DFT results

crystal; symmetry; method; atomic volume [Å3/atom]; observed
Ta2V3W; R-3m; HSE12s; 15; -
MgY2F8; C2/m; r²SCAN; 13; -
ZrTaCoSi2; I-4m2; PET-OMat-S (machine-learned potential); 16; -
La2PbI2; P-3m1; rVV10; 41; -
La2PdPtSi2; Pc; MACE-MPA-0 (machine-learned potential); 23; -
strontium polonide; Fm-3m; PBEsol; 39; volume = 39.23 Å³/atom (diffraction)
gallium monoarsenide; Cmc21; r2SCAN+D4; 22; GaAs (F-43m): volume = 22.59 Å³/atom (diffraction)
Ca2AgAuAs2; P-6m2; PET-MAD-S 1.6 (machine-learned potential); 22; -
indium tribromide; C2/m; rev-vdW-DF2; 31; volume = 30.33 Å³/atom (diffraction)
RbSnCl3; P21/m; PET-OMAD-S (machine-learned potential); 32; -
Hf3Co2Au3; P-62m; PET-OMat-S (machine-learned potential); 17; -
molybdenum monophosphide; P-6m2; SevenNet-l3i5 (machine-learned potential); 15; volume = 14.35 Å³/atom (diffraction)
Ni2Zr2Ge3; Cmcm; r²SCAN; 16; -
BaSn2Te3; P-3m1; PET-OMat-S (machine-learned potential); 37; -
Ti3In; I4/mmm; r²SCAN; 18; -
VRh; P4/mmm; PBEsol; 13; volume = 13.58 Å³/atom (diffraction)